DFT results

When the (110) surface of HfSiO4 (#216) (11.7 Å thin film) is calculated with PBE0@PBE, the electron affinity is 3.87 eV.

When ordered W0.5Mo0.5Si2 (#65) is calculated with DFT-PBEsol, the density of states within about 0.4 eV of the Fermi level is 0.121 states/eV per atom.

We ran DFT-PBE on a neutral Li vacancy (site 2 of 2) in LiCdGa2 (P2/m) (24-atom cell, from the pure elements) (remark: doubtful: it includes the strain energy of another functional's geometry) and found that its defect formation energy is 0.76 eV.

When the (110) surface of NiW (#123) (7.5 Å thin film) is calculated with SevenNet-0 (machine-learned potential), the surface energy is 2.76 J/m2.

When Ta substituting for V (site 2 of 2) in V3CrO8 (Cmmm) (1 in 6) is calculated with vdW-DF-cx, the density of states within about 0.4 eV of the Fermi level is 0.357 states/eV per atom, the spin polarisation near the Fermi level is 76.02 %, the net spin moment of the cell is 9.999 μB and the largest spin moment on one atom is 2.370 μB.

When a sheet of SnPtSSe3 (#6) (1 layer thick) is calculated with hybrid DFT (HSE06) (remark: doubtful), the ionization energy is 5.94 eV.

We ran DFT (r2SCAN) on a neutral Bi-on-Te antisite (site 5 of 6) in a sheet of ScBiSb2Te6 (20-atom cell) (remark: doubtful) and found that its work function is 5.64 eV.

When Sr2In2GaPb (#156) is calculated with DFT-PBE (remark: doubtful), the density of states within about 0.4 eV of the Fermi level is 0.452 states/eV per atom.

We ran PET-OMat-S (machine-learned potential) on Sb on the Ti site in pyrochlore La2Ti2O7 (#227) (1 out of 8) and found that its substitution energy is 4.73 eV.

When a neutral As vacancy in Li4ZnCd3As4 (#215) (supercell of 24 atoms) is calculated with DFT-PBE, the mean outward shift of the defect site's first shell of neighbours is -0.029 Å and the largest shift of a host atom is 0.409 Å.

We ran DFT-PBE on Sc3TaO7 (#20) (remark: doubtful: it includes the strain energy of another functional's geometry) and found that its energy of formation is -3.25 eV/atom.

We ran DFT-PBE on the (11-20) surface of NiSnAs2 (R3m) (6.0 Å film) and found that its mean distance to the nearest neighbour is 2.361 Å, its distance between the film's outermost nuclei is 4.872 Å and its shortest distance between two atoms is 2.208 Å.

When the (11-20) surface of Be (#194) (13.6 Å thin film) is calculated with DFT-PBEsol, the density of states within about 0.2 eV of the Fermi level is 0.083 states/eV per atom.

When C substituting for N in ZrN (I4/mmm) (under -0.75% of biaxial strain in the (001) plane, 6.25% C) is calculated with DFT-PBE, the lattice constant a is 3.224 Å, the lattice constant c is 4.619 Å, the mean distance from the doped site to its 6 nearest neighbours is 2.276 Å and the change in volume per atom is 0.235 %.

We ran PBE+D3(BJ)-ATM on the (11-20) surface of wurtzite AlAs (P63mc) (12.0 Å film) and found that its surface energy is 0.86 J/m2.

When the (0001) surface of beta-Si3N4 (#176) (7.3 Å thin film) is calculated with MS2, the ionization energy is 5.86 eV.

We ran DFT-PBEsol on Mg2Zn2SnSiO8 (#44) and found that its mean distance from Si to its 4 nearest neighbours is 1.690 Å.

We ran DFT-PBEsol on the (0001) surface of Mn3Sn (#194) (6.4 Å thin film) and found that its net moment is 1.46 μB/atom.

When a sheet of O1-NiO2 (#164) (number of layers: 3) is calculated with PET-OMat-S+D3(BJ) (machine-learned potential), the cleavage energy is 0.47 J/m2.

We ran DFT-PBE on Ta3GeO8 (I-42m) and found that its volume is 11.6 Å³/atom.

When the (0001) surface of hcp Fe (#194) (7.6 Å thin film) is calculated with DFT (LDA) (remark: doubtful), the density of states within about 0.2 eV of the Fermi level is 1.586 states/eV per atom.

When rock-salt SnTe (Fm-3m) is calculated with r²SCAN+rVV10, the bulk modulus is 46 GPa. When SnTe (Fm-3m) is measured, the bulk modulus is 45.7 GPa (cubic, single crystal, 80 K, from single-crystal elastic constants).

We ran HSE06@PBE on the (110) surface of B2 KCl (#221) (10.8 Å thin film) and found that its calculated smallest direct gap is 5.450 eV. Experiment gives bulk KCl (Fm-3m) a band gap of 8.7 eV (single crystal, direct).

We ran PET-OMAD-S (machine-learned potential) on the (001) surface of rocksalt MgSe (#225) (10.9 Å thin film) and found that its surface energy is 0.36 J/m2.

When the (110) surface of rocksalt CsF (10.5 Å thin film) is calculated with DFT-PBEsol, the calculated smallest direct gap is 4.468 eV.

When the (110) surface of InGa2P3 (#36) (3.9 Å thin film) is calculated with WC, the ionization energy is 5.73 eV.

When zincblende InAs is calculated with DFT-PBE, the lattice constant a is 6.174 Å, the density is 5.354 g/cm³, the mean distance to the nearest neighbour is 2.674 Å and the mean distance from As to its 4 nearest neighbours is 2.674 Å. As measured, it has a = 6.04 Å (zincblende, 293 K) and a density of 5.66 g/cm³ (sphalerite).

When Mg2CdAg3 (#164) is calculated with PET-MAD-S 1.6 (machine-learned potential), the volume is 18.2 Å³/atom.

We ran DFT (r2SCAN) on the (11-20) surface of SnGeSi (#156) (H-passivated thin film, t = 6.2 Å) and found that its ionization energy is 4.79 eV.

When the (100) surface of Pd2GeSi (Pmn21) (3.5 Å film) is calculated with DFT-PBE, the mean distance to the nearest neighbour is 2.359 Å, the distance between the film's outermost nuclei is 2.674 Å and the shortest distance between two atoms is 2.307 Å.

We ran DFT (r2SCAN) on Pb on the Sc site in ScTiN2 (#123) (1 out of 8) and found that its density of states within about 0.4 eV of the Fermi level is 0.323 states/eV per atom.

When Si on the P site in CuAu-ordered GaP0.5As0.5 (25% Si doping, +1% biaxial strain in the (001) plane) is calculated with DFT-PBE, the calculated widest gap near the Fermi level is 0.363 eV and the calculated gap between filled and empty levels is 0.000 eV. Experiment gives undoped GaP0.5As0.5 (alloy, F-43m) a band gap of 2.0 eV (300 K).